Calculated properties

* Sr2AsBr in R-3m: LDA (remark: without LO-TO splitting) maximum zone-center phonon frequency (no LO-TO splitting) 164 cm⁻¹
* PtPd2Al in Fmmm, +1% uniaxial strain along [100]: r2SCAN D(E) averaged from about 0.2 eV below to about 0.2 eV above E_F 0.533 states/eV per atom, strain energy per atom 0.218 meV atom⁻¹, uniaxial stress (+ tensile, − compressive) 0.446 GPa
* GaMn8 in I4/mmm: PET-OMat-S (machine-learned potential) E_form 0.0 eV atom⁻¹
* Ni2Ba3O5 in Cmmm: BEEF-vdW D(E) averaged from about 0.2 eV below to about 0.2 eV above E_F 0.518 states/eV per atom, degree of spin polarisation around E_F -58.41 %, maximum local spin moment 0.343 Bohr magnetons
* MnPtO3 in R-3: PBEsol (remark: doubtful) hole conductivity effective mass (directional harmonic mean) 1.662 m_0
* delta-Al3Pd2: TPSS (remark: doubtful: it includes the strain energy of another functional's geometry) E_form -0.7 eV atom⁻¹
* Hf3Sr4O10 in I4/mmm, at 10 GPa: r2SCAN hole conductivity effective mass (directional harmonic mean) 1.328 m_0
* GaMnTiC in P-6m2: PBEsol lattice parameter a 2.948 angstrom, c 12.57 angstrom, volumetric mass density 6.476 g/cm³, mean nearest-neighbor separation 2.159 angstrom
* Cs4Ca2Cl4IBr3 in Amm2, -0.5% uniaxial strain along [010]: PBEsol cell volume per atom 37 Å³ per atom
* MoTaSeTe3 in P3m1: r²SCAN+rVV10 (remark: doubtful: it includes the strain energy of another functional's geometry) E_form -0.5 eV atom⁻¹
* Ir2Fe in C2/m, spins parallel: LDA magnetic moment 0.4 Bohr magnetons per atom
* GaTi2C MAX phase: PBEsol+DMFT largest lasting magnetic moment of any d shell in the paramagnetic regime 0.084 Bohr magnetons, maximum instantaneous local moment of a d shell 1.549 Bohr magnetons, m*/m_band 1.106
* TiCu4 in I4/m: SCAN D(E) averaged from about 0.2 eV below to about 0.2 eV above E_F 0.474 states/eV per atom
* LiMgLa2Rh2Si4 in C222: TM (remark: doubtful: it includes the strain energy of another functional's geometry) E_form -0.8 eV atom⁻¹
* D019 GaFe3, spins up-up-down: r2SCAN (remark: doubtful) energy referenced to the calculation started from parallel spins 346.9 meV per Fe atom
* cubic BaFeO3 in Pm-3m, +1.2% uniaxial strain along [001]: TM cell volume per atom 12 Å³ per atom; vs experiment: unstrained BaFeO3 (R3m): volume = 13.08 Å³/atom (293 K, diffraction)